Simulation summary

| formula | symmetry | case | functional | remark | result | measured |
|---|---|---|---|---|---|---|
| Li$_{3}$PSe$_{4}$ | I-42m | - | PBEsol | - | static dielectric constant 8.1 | - |
| Ag$_{2}$Sn$_{2}$Te$_{3}$ | P2$_{1}$/c | - | PBEsol | - | formation energy -0.09 eV/atom | - |
| NiPtAg$_{4}$Cu$_{10}$ | Pm | - | MVS | - | density of states within about 0.4 eV of the Fermi level 0.370 states/eV per atom | - |
| C8H18N2Te4 | C2/m | +1.5% biaxial strain in the (100) plane, other dimensions held | r2SCAN+D3(BJ) | - | calculated smallest direct gap 1.280 eV | - |
| Pt$_{2}$In$_{3}$ | P-3m1 | - | vdW-DF-cx | - | volume 20.4 Å³/atom | - |
| PbMg4S3Se2 | I4mm | - | r²SCAN | - | formation energy -1.33 eV/atom | - |
| YFeGa | P4/nmm | -1% (110) biaxial strain | PET-OMAD-S (machine-learned potential) | - | energy relative to the unstrained cell 2.062 meV/atom; mean in-plane stress, positive in tension -1.834 GPa | - |
| Al$_{5}$S$_{6}$ | C2/m | - | PET-OMat-S (machine-learned potential) | - | shear modulus (Hill average) 39.33 GPa; Young's modulus (Hill average) 98.28 GPa; Poisson's ratio (Hill average) 0.250; longitudinal speed of sound in a polycrystal 6.515 km/s; transverse speed of sound in a polycrystal 3.764 km/s; elastic Debye temperature 476.5 K | - |
| M'-type YTaO$_{4}$ | - | - | PBEsol | - | volume 12.1 Å³/atom | volume 12.22 Å³/atom (diffraction) |
| CdCr2SnO6 | R3 | - | PBEsol | - | elastic constant C44 85.63 GPa; largest spin moment on one atom 2.534 μB; Poisson's ratio (Hill average) 0.311; longitudinal speed of sound in a polycrystal 6.658 km/s; transverse speed of sound in a polycrystal 3.484 km/s; elastic Debye temperature 523.3 K | - |
| Pb$_{3}$CdSSe$_{3}$ | Cm | - | LDA | doubtful: it includes the strain energy of another functional's geometry | formation energy -0.50 eV/atom | - |
| Ta$_{6}$WMo | I4/mmm | +1% (110) biaxial strain | r²SCAN | - | density of states within about 0.2 eV of the Fermi level 1.062 states/eV per atom; energy relative to the unstrained cell 3.112 meV/atom; mean in-plane stress, positive in tension 2.391 GPa | - |
| As$_{2}$SO$_{2}$ | C2 | +4.5% equibiaxial strain in (001), other strain components zero | LMBJ | - | calculated band gap 3.70 eV | - |
| 6H-Ba$_{4}$Ta$_{2}$O$_{9}$ | P6$_{3}$/m | - | PBEsol | - | calculated smallest direct gap 4.145 eV | - |
| Mg$_{3}$CdZnSeTe$_{4}$ | Cm | - | DD-RSH-CAM | - | calculated smallest direct gap 2.698 eV | - |
| Pd2Fe3Co2 | Imm2 | - | PBEsol | - | density of states within about 0.2 eV of the Fermi level 0.756 states/eV per atom; spin polarisation near the Fermi level -61.78 %; largest spin moment on one atom 2.805 μB | - |
| Sn$_{5}$SiN$_{8}$ | R-3m | - | AK13 | - | electron effective mass 0.15 m_e | - |
| CaS2C2O6F6 | R-3 | -2.4% biaxial strain in the (0001) plane | r2SCAN+D3(BJ) | doubtful: the pseudopotential, basis or grid may have caused an error | lattice constant a 5.114 Å; lattice constant c 31.59 Å; density 2.355 g/cm³ | unstrained CaS2C2O6F6 (R-3): a = 5.605 Å (synchrotron X-ray powder diffraction) |
| CdBe4S3Te2 | Imm2 | +2.25% shear strain between [001] and [100] | LAK | - | electron effective mass 0.62 m_e | - |
| C$_{6}$H$_{7}$BrO$_{3}$ | P1 | - | r²SCAN | - | calculated smallest direct gap 5.075 eV | - |
| C5H5Cl3Zr | P21/m | at 1.5 GPa | HSE06+D3 | - | electron effective mass 2.12 m_e | - |
| Ca$_{2}$Ti$_{2}$SnO$_{8}$ | C2/m | - | mBEEF | - | calculated smallest direct gap 3.672 eV | - |
| SbI$_{3}$ | P-31m | fixed RuI$_{3}$ cell | rVV10 | - | shear modulus (Hill average) 20.45 GPa; Young's modulus (Hill average) 55.13 GPa; elastic constant C11 89.09 GPa; elastic constant C12 39.40 GPa; elastic constant C13 49.88 GPa | - |
| NiCo$_{2}$Cu$_{2}$Al | Imm2 | - | r2SCAN+rVV10 | - | density of states within about 0.2 eV of the Fermi level 0.565 states/eV per atom; spin polarisation near the Fermi level -44.83 %; largest spin moment on one atom 1.803 μB | - |